DFT results

CuMo2Nb [#40]
functional: PET-OMAD-S (machine-learned potential)
lowest q = 0 optical phonon frequency ν_opt (minus sign if imaginary): 75.65 cm-1

Cd2Hg3S2Te3 [R3m]
functional: r²SCAN
lowest q = 0 optical phonon frequency ν_opt (minus sign if imaginary): 15.13 cm-1

AlAs4BGaIn [#6]
functional: r²SCAN
density: 4.986 g/cm³
⟨d_NN⟩: 2.300 Å
unit-cell edge length a: 6.830 Å
b-axis lattice constant: 3.922 Å
lattice parameter c: 6.909 Å
conventional unit-cell parameter β: 110.0 °

Ag4La [#139]
functional: MS-B86bl
electronic DOS in a window of about ±0.2 eV centered on the Fermi energy: 0.417 states/eV per atom

SrLi2SiTe4 [I-42m]
functional: HSE06
lowest q = 0 optical phonon frequency ν_opt (minus sign if imaginary): 51.26 cm-1

AsBa4BiO8 [#65], uniaxial strain ε = +1.5% along [100]
functional: MACE-MPA-0 (machine-learned potential)
strain energy: 1.127 meV atom⁻¹
stress along the uniaxial loading direction (positive for tension): 1.345 GPa

BaBi2O4 [#12]
functional: MACE-MPA-0+D3(BJ) (machine-learned potential)
remark: without LO-TO splitting
maximum zone-center phonon frequency (no LO-TO splitting): 643 cm-1

AlCl6Cs2Na [#225]
functional: PBEsol
low-frequency dielectric constant: 7.4

Ta6AlGa [Pm-3]
functional: MACE-MPA-0 (machine-learned potential)
ΔE_f: -0.17 eV per atom

InNiScZn [#216]
functional: LDA
remark: without LO-TO splitting
maximum zone-center phonon frequency (no LO-TO splitting): 247 cm-1

SnPb3C2Ge2 [Pmm2]
functional: r2SCAN+SOC
V/N: 24.1 Å³/atom

CuGa3As2Se2 [P-4m2], at 4.5 GPa
functional: PET-MAD-S 1.6 (machine-learned potential)
lowest q = 0 optical phonon frequency ν_opt (minus sign if imaginary): 55.48 cm-1

HgPb3S5Sn [#160]
functional: r²SCAN
V/N: 25.0 Å³/atom

MgIn2Te4 [I-42m]
functional: r²SCAN
remark: doubtful
average ε_∞: 7.529
long-wavelength refractive index n_∞ averaged over polarisation directions: 2.744

NbPt [#38], uniaxial strain ε = -0.5% along [001]
functional: PBEsol
lowest q = 0 optical phonon frequency ν_opt (minus sign if imaginary): 81.48 cm-1

F6Fr2Hf [#164]
functional: PET-MAD-S 1.6 (machine-learned potential)
C44: 12.67 GPa
Poisson's ratio (Hill): 0.294
polycrystalline longitudinal elastic wave velocity v_l: 2.258 km/s
S-wave velocity of the polycrystalline material: 1.219 km/s
θ_D from elastic constants: 144.8 K

AlGa3InSb5 [#160]
functional: GAM
C44: 22.71 GPa
Poisson's ratio (Hill): 0.227
estimated Vickers hardness (empirical correlation): 3.785 GPa
polycrystalline longitudinal elastic wave velocity v_l: 3.819 km/s
S-wave velocity of the polycrystalline material: 2.270 km/s
θ_D from elastic constants: 233.9 K

Ra2ZnTeO6 [Fm-3m]
functional: LDA
electron band mass: 0.16 mₑ

RuSi2Ti2 [#71], +1.6% (001) biaxial strain
functional: PET-OMat-S (machine-learned potential)
V/N: 15.2 Å³/atom

CGeV2 [#12]
functional: LDA (VWN)
remark: doubtful: it includes the strain energy of another functional's geometry
E − E(P63/mmc): 90.92 meV atom⁻¹

Zn3Se2Te [Imm2]
functional: r²SCAN
calculated minimum vertical band gap: 1.575 eV

RhZr [#62]
functional: PET-OMat-S (machine-learned potential)
V/N: 18.3 Å³/atom
experimental value: volume = 19.66 Å³/atom (diffraction)

S4SeSn [#10]
functional: PBE0
calculated minimum vertical band gap: 2.718 eV

C4Hf2Ta3V [#5]
functional: LDA
remark: doubtful: it includes the strain energy of another functional's geometry
ΔE_f: -0.70 eV per atom

S2Te2VW [#156], lattice fixed to that of NbWS2Te2
functional: vdW-DF-cx+SOC
electronic DOS in a window of about ±0.2 eV centered on the Fermi energy: 0.372 states/eV per atom
maximum site-projected spin moment: 0.683 Bohr magnetons
largest magnitude of the atomic orbital moment μ_L: 0.019 Bohr magnetons

Hg3S4Zn [#38]
functional: Stillinger-Weber (force field)
lowest q = 0 optical phonon frequency ν_opt (minus sign if imaginary): 53.56 cm-1

Ge2S2SnTe [#156]
functional: PET-MAD-S 1.6 (machine-learned potential)
lowest q = 0 optical phonon frequency ν_opt (minus sign if imaginary): 45.03 cm-1

Nb4CP2N [P-3m1]
functional: vdW-DF3-opt2
ΔE_f: -0.95 eV per atom

C3Si2Ta [#156], uniaxial ε_[0001] = +2%, ε_⊥ = 0
functional: PBEsol
lowest q = 0 optical phonon frequency ν_opt (minus sign if imaginary): 86.11 cm-1

CsCuF5 [#71]
functional: HISS
lowest q = 0 optical phonon frequency ν_opt (minus sign if imaginary): 45.53 cm-1

CLaN2O2Sc [#156]
functional: HSE06
calculated minimum vertical band gap: 4.785 eV

β-GaSe [P63/mmc], at 1 GPa
functional: HSE06+D3(BJ)
calculated bandgap: 1.83 eV
experimental value: GaSe (P63/mmc) at ambient pressure: band gap = 2.0 eV